Computed values

compound, symmetry, system, functional, remark, result, experimental value
tantalum ruthenium tin telluride Ta2Ru2SnTe, I-42d, (110) surface plane, r²SCAN, -, valence band maximum below the vacuum level 4.22 eV, -
Ni-Pt compound Ni4Pt7, P-1, (20-1) surface plane, r²SCAN, -, electron work function 5.16 eV, -
iron cobalt nickel arsenide Fe2CoNiAs8, P-1, -, r²SCAN, -, net spin moment 0.02 Bohr magnetons per atom, -
Er11Ni8Bi11, C2, (001) surface, r²SCAN, -, non-dissociative CH4 adsorption energy with the r2SCAN functional -0.20 eV, -
magnesium tetraboride (MgB4), Pnma, -, r²SCAN, -, calculated E_gap 0.43 eV, -
lutetium oxyhydroxide (LuO(OH)), Pnma, -, HSE06, -, calculated E_gap 5.57 eV, -
CsRbIn2Sb2Te2, P-1, -, r2SCAN+rVV10, -, mass density 4.93 g/cm³; formation energy with respect to competing phases 43 meV atom⁻¹; E_coh per atom 2.85 eV atom⁻¹, -
La6Zn4O13, Cm, -, r2SCANh, -, calculated min. direct gap 2.77 eV; mass density 6.65 g/cm³; formation energy with respect to competing phases 104 meV atom⁻¹, -
Sc17TaMo2TcO36, P1, -, r²SCAN, the magnetic order is undecided, highest magnetic moment on any atom 1.73 μ_B; μ_0M_s 0.05 T; energy of the lowest non-ferromagnetic order relative to the ferromagnetic state 0.0 meV per magnetic atom, -
gamma′-vanadium pentoxide, -, -, r²SCAN, -, calculated min. direct gap 2.25 eV, "V2O5 (Pmmn): smallest direct gap 2.3 eV (powder, diffuse reflectance)"
zirconium tin carbide Zr9Sn3C8, R-3m, compare: mixture, PBEsol, -, GGA-PBEsol atomic volume 14.92 Å3/atom; formation energy calculated with the PBEsol functional -0.753 eV atom⁻¹, -
La5O5(O2)3, Cm, -, r²SCAN, -, ΔEf -2.88 eV atom⁻¹, -
Ca6La14BeSn7O42, R3, -, HSE06, -, average volume per atom 14.3 Å3/atom, -
(101) anatase hafnium oxide surface, -, -, r²SCAN, -, valence band maximum below the vacuum level 7.48 eV, -
Al4SiC4, Pnma, -, HSE06, -, calculated min. direct gap 2.06 eV, "Al4SiC4 (hexagonal wurtzite-type Al4SiC4, P63mc): smallest direct gap 3.2 eV (phase modulated spectroscopic ellipsometry)"
aluminum vanadium oxide AlV2O5, Cmcm, -, r2SCAN+rVV10, -, ΔEf -2.86 eV atom⁻¹, -
sodium molybdenum oxide Na3MoO5, P4/nmm, -, r2SCAN+U, -, ΔEf -1.85 eV atom⁻¹, -
La2Cu3O6, Cmmm, -, r2SCAN+U+rVV10, -, bulk elastic modulus 138 GPa, -
BaHfSe3, Pnma, start: r²SCAN, GW (G0W0@r2SCAN), -, calculated E_gap 1.44 eV, -
Hg2ScIn3Sn2S12, C2/m, -, r2SCAN+rVV10, -, mass density 4.99 g/cm³; formation energy with respect to competing phases 36 meV atom⁻¹; E_coh per atom 3.63 eV atom⁻¹, -
CuMgBeAlS4, P21, -, r²SCAN, -, calculated E_gap 2.83 eV, -
base-centered orthorhombic (BCO) nitinol, -, -, r²SCAN, -, shear modulus of elasticity 45 GPa; Young's modulus 124 GPa, "TiNi (phase not stated): shear modulus 27 GPa (parent (austenite) phase); TiNi (phase not stated): Young's modulus 82 GPa (shape memory alloy, 49-51 at.% Ni)"
FrTh2As3, P-3m1, -, r2SCAN+rVV10, -, average volume per atom 33.1 Å3/atom, -
(011) CuGaCOCl4 surface, P-1, -, r2SCAN+rVV10, perhaps lowered by a distortion, surface energy γ 0.11 J/m2, -
Hf2V2Si3, P21/c, -, r²SCAN, -, ΔEf -0.79 eV atom⁻¹, -
cerium gadolinium antimonide CeGdSb2, R-3m, -, r²SCAN, -, ΔEf -1.38 eV atom⁻¹, -
scandium iron iodide Sc2Fe2I, P63/mmc, -, r²SCAN, -, shear modulus of elasticity 34 GPa; Young's modulus 87 GPa, -
KY2ThSb2Te2, R3m, -, r2SCAN+rVV10, -, E_surf for the lowest-energy termination of the most easily formed face 0.93 J/m2, -
CsTi9AlSn2Sb4, P-6m2, -, r2SCAN+rVV10, -, mass density 5.51 g/cm³; formation energy with respect to competing phases 196 meV atom⁻¹; E_coh per atom 4.30 eV atom⁻¹; total DOS at the Fermi energy 0.70 per eV per atom, -
sodium silver telluride Na7AgTe4, P42/nmc, -, r2SCAN+rVV10, -, mass density 3.56 g/cm³; formation energy with respect to competing phases 32 meV atom⁻¹; E_coh per atom 2.71 eV atom⁻¹, -
Ru-Pt compound RuPt3, R-3m, -, LDA, -, net spin moment 0.00 Bohr magnetons per atom, -
(010) FeSb8(BF4)7F36 surface, Pm, -, r2SCAN+rVV10, -, surface energy γ 0.14 J/m2, -